Calculated properties

- zinc-blende ZnTe, +0.8% isotropic strain within the (001) plane: PBEsol density 5.709 g/cm³, mean distance to the nearest neighbour 2.632 Å, shortest distance from Te to its first shell of neighbours 2.632 Å, longest distance from Te to its first shell of neighbours 2.632 Å, strain normal to the (001) plane -0.919 %; vs experimental value: unstrained ZnTe (zincblende, F-43m): density 5.636 g/cm³
- BN (#216), +3% biaxial strain in (001), no Poisson relaxation: HSE06@PBE calculated smallest direct gap 10.00 eV; vs experimental value: BN (hexagonal (h-BN), P63/mmc): smallest direct gap 6.4 eV (film, 300 K, photocurrent spectroscopy)
- W$_{3}$Cr (#225): LDA (remark: doubtful: it includes the strain energy of another functional's geometry) energy of mixing from Cr and W in the Im-3m structure 65.22 meV/atom
- Al$_{3}$Cu$_{2}$ (#164): rVV10 density of states within about 0.2 eV of the Fermi level 0.285 states/eV per atom